Computed values

| formula | space group | case | theory | calculated electronic band gap [eV] | observed |
|---|---|---|---|---|---|
| monoclinic ordered Sn0.5Ge0.5Se0.5Te0.5 | P21/m | - | HSE06@PBE | 0.84 | - |
| monoclinic Sc4COCl4 | P2/m | two-dimensional crystal, number of layers: 1 | PBE+D3(BJ) | 0.00 | - |
| AlH3 | R-3c | (11-20) surface, 8.8 Å film | HSE06 | 3.27 | bulk AlH3 (R-3c): optical gap 3.72 eV (powder, UV-vis diffuse reflectance absorption edge) |
| GeO2 | - | (0001) surface slab, ≈10 Å thick, O → S substitution at the outermost O sites | LDA | 1.28 | - |
| SnGeS3Se | C2/m | - | PBE | 0.22 | - |
| pyrite-type CuS2 (001) | - | thickness t = 8.7 Å | PBE | 0.00 | bulk CuS2 (pyrite, Pa-3): band gap 0 eV (a metal, no gap) |
| rhombohedral SnPbSSe (11-20) | R3m | thickness t = 6.3 Å | vdW-DF-cx | 0.31 | - |
| rhombohedral BAlAsBi (11-20) | R3m | thickness t = 3.9 Å | HSE06@PBE | 1.73 | - |